DFT results

When K2NiF4-type Ca2GeO4 (I4/mmm) (-1.5% biaxial strain in the (001) plane) is calculated with DFT-LDA, the volume per atom is 11.2 Å³/atom. In the lab, unstrained Ca2GeO4 (Pnma) shows a volume of 14.46 Å³/atom (295 K, diffraction).
We ran DFT (PBEsol) on B8 beryllium selenide (at 2 GPa) and found that its volume per atom is 14.2 Å³/atom.
When Ag7Ni2Sn2Sb (P-3m1, trigonal) (at 12 GPa) is calculated with DFT (PBEsol), the volume per atom is 15.7 Å³/atom.
When NiAu6In2 (C2/m, monoclinic) is calculated with DFT (PBEsol), the volume per atom is 17.1 Å³/atom.
We ran DFT (PBEsol) on Mg3Nb2S8 (C2/m, monoclinic) and found that its volume per atom is 21.6 Å³/atom.
We ran PET-OMat-S (machine-learned potential) on Y2Co4Si3P (P4mm, tetragonal) (-1% uniaxial strain along [110]) and found that its volume per atom is 14.3 Å³/atom.
When Zr2V3Cu (R-3m, rhombohedral) is calculated with GAM, the volume per atom is 16.6 Å³/atom.
When Co4Pt5Cu (P4/mmm, tetragonal) is calculated with DFT (PBEsol), the volume per atom is 13.0 Å³/atom.
We ran HSE06+D3 on ordered Bi2Se1.5Te1.5 (R3m, rhombohedral) and found that its volume per atom is 31.6 Å³/atom.
When ZrNbSe4 (P2/m) is calculated with rev-vdW-DF2, the volume per atom is 23.1 Å³/atom.
We ran DFT (PBEsol) on MgZn5S6 (C222) (-1% uniaxial strain along [001]) and found that its volume per atom is 19.7 Å³/atom.
We ran r²SCAN+rVV10 on Ta4Nb2C3 (P3m1, trigonal) and found that its volume per atom is 13.8 Å³/atom.